First-principles data

Crystal	Symmetry	Case	Method	Remark	Theoretical band gap [eV]	experiment
rhombohedral barium nitride hydride	R-3m	+1% biaxial strain in the (0001) plane, other dimensions held	DFT (PBEsol)	-	0.98	-
cesium silver indium chloride double perovskite	Fm-3m	-	PBE0@PBE	-	3.18	-
iron pyrite (FeS2)	-	at 10 GPa	HSE06 hybrid DFT	-	1.77	-
zinc-blende aluminum arsenide	F-43m	at 1.5 GPa	r2SCAN meta-GGA	-	1.79	AlAs (zinc blende, F-43m) at ambient pressure: band gap 2.2 eV (300 K)
trigonal Al1 Ga2 Sb3	P3m1	-	GW (G0W0@PBE)	-	0.85	-
rhombohedral cadmium(II) chloride	R-3m	-	HSE06 hybrid DFT	-	4.88	band gap 6.4 eV (single crystal, near-normal-incidence reflectance)
tetragonal In1 K1 Se2	I4/mcm	on the lattice of TlInSe2	SCAN	-	2.28	In1 K1 Se2 (C2/c): band gap 2.71 eV (film, UV/visible spectroscopy)
rock-salt MgS	Fm-3m	-	GW (G0W0@PBE)	-	4.16	-
In2PAs	P-4m2	-	revTPSS	-	0.18	-
wurtzite ZnO	P63mc	at 2 GPa	DFT-LDA	-	0.83	ZnO (P63mc) at ambient pressure: band gap 3.2 eV (bulk)
cubic lithium arsenide	Fm-3m	on the lattice of Li3Sb	DFT (PBE)	-	0.99	-
Cs3Bi	Fm-3m	-	GW (G0W0@LDA)	-	0.90	band gap 0.55 eV (β)
B3 aluminium phosphide	-	-	HSE06 hybrid DFT	-	2.37	band gap 2.49 eV (300 K, indirect)
zinc-blende indium(III) phosphide	-	-2.25% uniaxial strain along [001], other dimensions held	PBE0@PBE	-	2.05	unstrained InP (zincblende, F-43m): band gap 1.42 eV (0 K)
rhombohedral thallium bismuth telluride	R-3m	-	DFT-LDA	doubtful: the gap is so narrow that the bands may be crossed or inverted	0.03	-
trigonal Bi2 Ca1 Mg2	P-3m1	-	PBEsol+D3(BJ)	-	0.58	-